First-principles data

With r2SCAN, we obtain for Fe1 Lu1 O3 [#9] a total magnetic moment per atom of 0.0 μ_B/atom. When Fe1 Lu1 O3 (orthoferrite, Pnma) is measured, the saturation moment per atom is 0.0108 μB (in a saturating field, weak ferromagnetic moment of canted antiferromagnet).
Calculations on In1 N2 Sc1 [#166] (P = 2 GPa) with PET-MAD-S 1.6+D3(BJ) (machine-learned potential) yield a mean atomic volume of 12 Å^3/atom.
Calculations on C4 Sn3 Zr1 [#215] (uniaxially strained by +1.5% along [001]) with LDA (remark: doubtful: it includes the strain energy of another functional's geometry) yield an elastic strain energy of 2.598 meV per atom.
Calculations on Al5 As6 Ga1 [#157] with vdW-DF-C09 (remark: doubtful: it includes the strain energy of another functional's geometry) yield a formation energy per atom of -0.4 eV per atom.
Calculations on La1 Lu1 S3 [#12] with MACE-MPA-0 (machine-learned potential) (remark: without LO-TO splitting) yield a maximum zone-center phonon frequency (no LO-TO splitting) of 320 cm^-1.
With SevenNet-0 (machine-learned potential), we obtain for t-Te (remark: doubtful: it relaxed to a cell whose proportions differ from the given one's by over 8%) a Hill-averaged shear modulus G_H of 8.06 GPa, a Hill-averaged Young's modulus of 23.00 GPa, a second-order elastic constant C11 of 60.41 GPa, a second-order elastic constant C12 of 45.36 GPa, a second-order elastic constant C13 of 47.92 GPa and a second-order elastic constant C33 of 61.81 GPa. Experiment gives Te (P3221) a shear modulus of 16.7 GPa (polycrystal, 298 K), a Young's modulus of 41 GPa, a C11 of 33 GPa (single crystal), a C12 of 8.6 GPa (trigonal, adiabatic), a C13 of 25 GPa (trigonal, single crystal) and a C33 of 70.8 GPa (trigonal, single crystal, 298 K).
Calculations on C2 Si1 W1 [#186] with PET-OMat-S (machine-learned potential) yield a Hill-averaged shear modulus G_H of 82.66 GPa, a Hill-averaged Young's modulus of 220.2 GPa, a second-order elastic constant C11 of 325.9 GPa, a second-order elastic constant C12 of 189.1 GPa, a second-order elastic constant C13 of 119.0 GPa and a second-order elastic constant C33 of 464.7 GPa.
Calculations on NbTa2C2Si [P-3m1] with PBEsol yield a mean atomic volume of 13 Å^3/atom.
Calculations on Al3 As2 P1 [#44] with PBEsol yield a calculated density of 3.283 g/cc, a mean nearest-neighbour distance of 2.401 Å, a cell parameter a of 3.970 Å, a length of lattice vector b of 11.90 Å, a lattice parameter c of 5.605 Å and an average nearest-neighbor distance at the 4-coordinate Al site of 2.430 Å.
With PBEsol, we obtain for Cd1 Cs2 O6 Se2 [#166] (lattice parameters set to Rb2CdSe2O6 values) a calculated energy gap of 4.1 eV.
With PBE, we obtain for SnSi6C7 [R3m] (at 8 GPa) a hole effective mass (harmonic mean over directions) of 0.628 m₀.
With RPBE, we obtain for CsCl-type RbI [Pm-3m] (-2% biaxial strain in the (001) plane) an elastic strain energy of 2.986 meV per atom and an average in-plane stress (σ_xx + σ_yy)/2 (tensile > 0) of -0.486 GPa.
Calculations on Nb1 S3 Se1 W1 [#156] (+2.4% (0001) biaxial strain) with PBE+D3(BJ) yield a mean atomic volume of 19 Å^3/atom.
With r2SCAN, we obtain for O6 Sn2 Ti1 Zr1 [#225] a mean atomic volume of 13 Å^3/atom.
Calculations on Al1 Pb1 Rh4 Zr2 [#166] with rVV10 yield a DOS near E_F (about ±0.2 eV) of 0.650 states/eV per atom.
Calculations on Mo3 W1 [#12] (-1.5% (010) biaxial strain) with PET-OMat-S (machine-learned potential) yield a mean atomic volume of 16 Å^3/atom.
With PBEsol, we obtain for Ni1 Pd2 Ru1 Si4 [#6] (uniaxially strained by +2.4% along [100]) a longest center-to-vertex distance in the Ni coordination polyhedron of 2.436 Å and a ⟨ε_⊥⟩ of -0.928 %.
With r2SCAN, we obtain for Se4 V1 Zr1 [#123] a largest atomic spin magnetic moment of 2.022 μ_B.
With LDA, we obtain for Co1 Ni1 Si4 [#123] (+1% (001) biaxial strain) a calculated energy gap of 0.0 eV.
With PBEsol, we obtain for O6 Pb2 Sn1 Ti1 [#160] a conduction-band effective mass of 0.85 m₀.
With LDA, we obtain for GeBiSbTe4 [R3m] (+1.2% uniaxial strain along [1-100]) an elastic strain energy of 0.809 meV per atom and an applied uniaxial stress (σ > 0 for tension) of 0.714 GPa.
Calculations on Hf1 O4 Si1 [#216] with PBE0@PBE yield a calculated energy gap of 7.1 eV. When Hf1 O4 Si1 (amorphous) is measured, the band gap is 6.0 eV.
Calculations on Cd1 O3 Sn1 [#12] with HSE06@PBE yield a calculated energy gap of 2.2 eV. In experiments on Cd1 O3 Sn1 (Pnma), the band gap is 3.0 eV (powder).
With LAK, we obtain for WMo3N2 [Imm2] a mean atomic volume of 12 Å^3/atom.
Calculations on Mo1 W7 [#12] (-1.2% (001) biaxial strain) with PBEsol yield a calculated energy gap of 0.0 eV.
With r2SCAN, we obtain for Pb2YInSe5 [Cmc21] a conduction-band effective mass of 0.26 m₀.
With PBE, we obtain for Ge5 N8 Si1 [#6] ([010]–[001] shear strain: +1.2%) an elastic strain energy of 0.397 meV per atom and a shearing stress of 0.857 GPa.
With PBEsol, we obtain for orthorhombic Ag2SO4 [#70] (-1% (100) biaxial strain) a calculated minimum vertical band gap of 1.442 eV.
With PBE+D3(BJ), we obtain for GaAl2B3N6 [Amm2] (remark: doubtful) a hole effective mass (harmonic mean over directions) of 0.862 m₀.
With MACE-MPA-0 (machine-learned potential), we obtain for an ultrathin sheet of Se1 Tl2 an average in-plane Young's modulus of the sheet of 11.49 N/m.
Calculations on isoferroplatinum (FePt3) with r2SCAN (remark: not the ground state) yield a total magnetic moment per atom of 1.2 μ_B/atom. In the lab, FePt3 (disordered fcc, Fm-3m) shows a saturation moment per atom of 1 μB (disordered by cold working, low temperature).
With PBEsol, we obtain for C2 N2 Ti5 Zr1 [#5] a formation energy per atom of -1.2 eV per atom.